Calculated properties

DFT (r2SCAN) gives the (100) surface of cubic boron monophosphide (remark: may be polar) an E_surf of 2.43 J/m^2. r2SCAN+rVV10 predicts that CsGaS₂-mC16 has a calculated density of 3.67 g/cm3 and a crystal binding energy relative to isolated atoms of 3.75 eV/atom. DFT (r2SCAN) gives calcium metavanadate (No. 12) a high-frequency dielectric constant of 3.74, a wavenumber of the softest optical phonon of 113 cm-1, a frequency of the highest optical mode at the Γ point (LO–TO splitting included) of 1051 cm-1, a largest principal refractive index of 2.07 and a maximum principal value of the vanadium Born effective charge tensor of 5.83 e. DFT (r2SCAN) predicts that Pb₅Hg₂Pd₄Se₅ (No. 123) has a Fermi velocity (RMS average) of 4.35 10⁵ m/s and an intermediate plasma frequency ω_p normalized to the smallest ω_p of 1.3. DFT-PBEsol gives Y₄PtAg₃ (No. 229) a formation energy from the elements of -0.55 eV/atom. r2SCAN+rVV10 predicts that silver aluminum disulfide (No. 156) has a formation energy from the elements of -0.85 eV/atom. hybrid DFT (HSE06) gives thallium gallium sulfide (No. 119) a formation energy from the elements of -0.66 eV/atom. derived from VASP (r2SCAN) and from harmonic phonons (PBEsol) gives AlB2-type terbium diboride a harmonic volumetric specific heat at 298 K calculated with PBEsol of 2.47 MJ/(m³·K). DFT (r2SCAN) predicts that CaScB₄C₂ (No. 71) has a formation energy from the elements of -0.36 eV/atom. r2SCAN, for the best-conducting or the mean polarisation gives ZrMoP (No. 189) an energy of the lowest-lying plasmon mode for the most conducting or the mean polarization of 21.10 eV. PBEsol, harmonic gives rock-salt manganese mononitride a PBEsol frequency of the lowest zone-center optical mode (imaginary given as negative) of 352 cm-1, an ω_max(Γ) (PBEsol, no NAC) of 388 cm-1, a PBEsol-calculated frequency of the lowest-lying cell-doubling phonon (negative for an unstable mode) of -86 cm-1, a GGA-PBEsol frequency of the leading phonon instability (negative, 0 if absent) of -86 cm-1 and a maximum lattice vibrational frequency at the PBEsol level of 526 cm-1. derived from perturbation theory for the dielectric response (r2SCAN) gives Tl₂HgGeSe₄ (No. 121) a largest principal refractive index of 3.16 and a mean Born effective charge Z* of thallium of 2.33 e. DFT (r2SCAN) gives Li₃CuCl₂ (No. 129) a bandwidth of hyperbolic dispersion of 0.51 eV, a chroma C* of 12, a CIELAB lightness of 77, a colour coordinate a* of 1, a b* value of 12 and a solar absorptivity of a planar surface of 54 %. r2SCAN+rVV10 gives Cs₂LiSbS₄ (No. 121) (remark: without LO-TO splitting) a highest Γ-point phonon frequency of 377 cm-1. DFT (r2SCAN) gives BaMgF4 (Cmc21) a calculated density of 4.54 g/cm3, a ΔE vs. competing phases of 4 meV/atom and a crystal binding energy relative to isolated atoms of 5.23 eV/atom. As measured, BaMgF4 (Cmc21) has a density of 4.539 g/cm³ (orthorhombic, 293 K, X-ray density). optB86b-vdW predicts that Ti3N3ICl2 (Pmmm) has a computed electronic band gap of 0.00 eV. DFT (r2SCAN) predicts that TaO₂(ClO₂) (No. 4) has a high-frequency dielectric constant of 4.26. DFT (r2SCAN) gives ScAs₂P₃ (No. 11) (gap: G0W0, wavelength: 1064, thickness: 500) a computed Kane energy at the minimum direct band gap of 0.22 eV. DFT (r2SCAN) predicts that CaHgCd (No. 187) has a minimum plasma frequency over polarization directions of 4.79 eV, a solar absorptivity of a planar surface of 31 %, a localized surface plasmon resonance quality factor −ε_1/ε_2 at 633 nm of 1.42, a reflectivity at 633 nm of 63 %, a visible light transmission (VLT) at 10 nm film thickness of 42 % and a reflectance difference between polarizations at 633 nm of 53 points. r2SCAN's bands with HSE06's correction to the gap (with spin-orbit coupling) predicts that tin(IV) sulfide (No. 194) (temperature: 600, doping: 20) has a computed bandgap including spin-orbit coupling (negative if the bands overlap) of 2.25 eV. DFT (r2SCAN) predicts that Ca₅Ge₅H₂Br₁₄ (No. 156) (remark: or more) has an effective electron mass m_n* in the direction of largest mass of 50 m₀ and a maximum eigenvalue of the hole effective-mass tensor of 50 m₀. r2SCAN+rVV10 predicts that KBa4Ta3S12 (P1) has a calculated density of 4.09 g/cm3, a ΔE vs. competing phases of 48 meV/atom and a crystal binding energy relative to isolated atoms of 5.33 eV/atom. r2SCAN+rVV10 gives 2H-tungsten telluride (No. 194) a conduction-band effective mass of 0.46 m₀. DFT (r2SCAN) predicts that ThCoH₆ (No. 166) has a calculated density of 7.35 g/cm3, a ΔE vs. competing phases of 73 meV/atom, a crystal binding energy relative to isolated atoms of 3.42 eV/atom and a DOS(E_F) of 0.15 per eV per atom. BEEF-vdW against the same mixture predicts that YAl₂Si₂ (No. 164) (compare: mixture) has a BEEF-vdW decomposition energy ΔE_d (compound minus competing-phase mixture) of 16 meV/atom. r2SCAN+rVV10 gives LiCdBSe3 (Cc) a calculated density of 4.46 g/cm3 and a crystal binding energy relative to isolated atoms of 3.52 eV/atom. DFT (r2SCAN) gives LaBr₃(ClO₂)₂ (No. 10) a high-frequency dielectric constant of 4.55. DFT-PBE predicts that TaNbS₆ (No. 6) has a total magnetic moment per atom of 0.00 μ_B/atom. optB86b-vdW gives GaGeSe (P-3m1) a mean atomic volume of 24.6 Å3/atom. hybrid DFT (HSE06) predicts that Mn₂SnS₄ (No. 65) has a computed electronic band gap of 1.35 eV. r2SCAN+rVV10 gives lead chloroiodide (No. 166) a formation energy from the elements of -1.07 eV/atom. r2SCAN+rVV10 gives β-InGaO₃ a mean atomic volume of 12.2 Å3/atom. Experimentally, InGaO3 (P63/mmc) has a volume of 11.42 Å³/atom (diffraction).